{"formula": "Sn2Sc6O", "sg": "P-3m1", "xc": "r2SCAN", "remark": "the magnetic order is undecided", "largest atomic magnetic moment [μB]": 0.36, "μ_0M_s [T]": 0.32, "magnitude of the spin polarisation P at the Fermi energy [%]": 0.00, "energy advantage of parallel spin alignment over the best alternative arrangement [meV per magnetic atom]": 4}
{"formula": "CuSc2Si3", "sg": "P6/mmm", "xc": "r2SCAN", "ρ [g/cm^3]": 3.99, "energy above the lowest-energy combination of other phases [meV/atom]": 31, "cohesive energy Ec [eV atom⁻¹]": 4.95, "D(EF) [per eV per atom]": 0.35}
{"formula": "CuRb3O2", "sg": "P41212", "xc": "HSE06", "cell volume per atom [Å3/atom]": 24.2, "experiment": "CuRb3O2 (P21/c): volume 23.79 Å³/atom (diffraction)"}
{"formula": "Ni7ScCa2P3", "sg": "I-4m2", "xc": "r2SCAN", "lowest principal value of ρe-ph at 300 K from r2SCAN with any correction for spin-orbit interaction [μΩ cm]": 29.50}
{"formula": "In2MgY3", "sg": "Cmmm", "xc": "r2SCAN", "magnetization M [Bohr magnetons per atom]": 0.00}
{"formula": "MoTa3", "sg": "Immm", "xc": "r2SCAN with the coupling to phonons", "γ (r2SCAN) [mJ/(mol K²)]": 12.80}
{"formula": "FeLi2SiS4", "sg": "Pmn21", "xc": "r2SCAN", "magnetization M [Bohr magnetons per atom]": 0.00}
{"formula": "MoW", "sg": "Cmmm", "xc": "r2SCAN", "ρ [g/cm^3]": 14.72, "energy above the lowest-energy combination of other phases [meV/atom]": 7, "cohesive energy Ec [eV atom⁻¹]": 6.80, "D(EF) [per eV per atom]": 0.46}
{"formula": "L21 AlVCo2", "xc": "r2SCAN", "ρ [g/cm^3]": 6.96, "energy above the lowest-energy combination of other phases [meV/atom]": -82, "cohesive energy Ec [eV atom⁻¹]": 4.85, "D(EF) [per eV per atom]": 0.28}
{"formula": "LiMgAlMo3O12", "sg": "P-1", "case": "(001) surface", "xc": "r2SCAN", "surface energy per unit area [J/m2]": 0.35}
{"formula": "neodymium dioxymonocarbonate", "sg": "Cmcm", "xc": "r2SCAN", "ρ [g/cm^3]": 5.81, "energy above the lowest-energy combination of other phases [meV/atom]": -54, "experiment": "Nd2O2(CO3) (P63/mmc): density 5890 kg/m³"}
{"formula": "Sc2La2O5", "sg": "Imma", "xc": "r2SCAN", "⟨σ_abs⟩/V over the 400–700 nm band for a small sphere in H₂O [μm² per μm³]": 8.0}
{"formula": "In3SbSe6", "sg": "C2/m", "xc": "r2SCAN+rVV10", "ρ [g/cm^3]": 5.60, "energy above the lowest-energy combination of other phases [meV/atom]": 37, "cohesive energy Ec [eV atom⁻¹]": 3.24}
{"formula": "Fe4Er2CaGe4", "sg": "Immm", "xc": "r2SCAN", "remark": "4f moments left out", "magnetization M [Bohr magnetons per atom]": 0.00}
{"formula": "Th2AsTe", "sg": "R-3m", "xc": "r2SCAN+rVV10", "calculated band gap [eV]": 0.00}
{"formula": "AlGeTe", "sg": "R-3m", "xc": "G0W0 from r2SCAN (with r2SCAN's spin-orbit coupling added)", "calculated direct bandgap Eg,dir (G0W0 with SOC) [eV]": 1.32, "calculated G0W0+SOC direct–fundamental gap difference [eV]": 0.00}
{"formula": "antimony oxysulfide", "sg": "P-1", "xc": "Boltzmann equation in r2SCAN+rVV10", "coherence fraction κC/(κP + κC) at 300 K from r2SCAN BTE calculations [%]": 11.00, "κL,max/κL,min at 300 K (r2SCAN, BTE)": 4.77, "lowest directional κL at 300 K (r2SCAN+vdW) [W/m-K]": 0.90, "mean relative phonon linewidth at 300 K (dispersion-corrected r2SCAN) [%]": 2.7, "Tr(κL)/3 at 300 K from DFT (r2SCAN) and the Boltzmann transport equation [W/m-K]": 2.12}
{"formula": "In3SbTe3", "sg": "I4132", "xc": "HSE06", "calculated band gap [eV]": 0.00}
{"formula": "Bi4Ba3O12", "sg": "Im-3m", "xc": "r2SCAN, from the Fermi surface", "average plasma frequency [eV]": 3.16}
{"formula": "InMg2CuSe4", "sg": "Cm", "xc": "Boltzmann equation in r2SCAN+rVV10", "coherence fraction κC/(κP + κC) at 300 K from r2SCAN BTE calculations [%]": 2.35, "κL,max/κL,min at 300 K (r2SCAN, BTE)": 1.31, "lowest principal lattice thermal conductivity at 300 K from the phonon Boltzmann equation with r2SCAN force constants [W/m-K]": 3.51, "r2SCAN BTE mode-averaged phonon linewidth normalized by frequency at 300 K [%]": 2.31, "average lattice thermal conductivity at 300 K (r2SCAN+rVV10) [W/m-K]": 4.06}
{"formula": "Ga2RhLa5", "sg": "I4/mcm", "xc": "r2SCAN+rVV10", "cell volume per atom [Å3/atom]": 28.2}
{"formula": "AgMgInTe3", "sg": "Cm", "xc": "HSE06", "calculated band gap [eV]": 1.24}
{"formula": "chalcopyrite silver aluminum ditelluride", "xc": "HSEsol", "calculated minimum direct band gap [eV]": 2.09, "ρ [g/cm^3]": 5.44, "energy above the lowest-energy combination of other phases [meV/atom]": -61, "experiment": "band gap 2.27 eV (chalcopyrite, direct)"}
{"formula": "ZnHgMg2Se4", "sg": "I-42m", "xc": "r2SCAN's bands fitted to HSE06's (with spin-orbit coupling)", "band gap used in the calculation (HSE06 with spin-orbit coupling) [eV]": 2.02}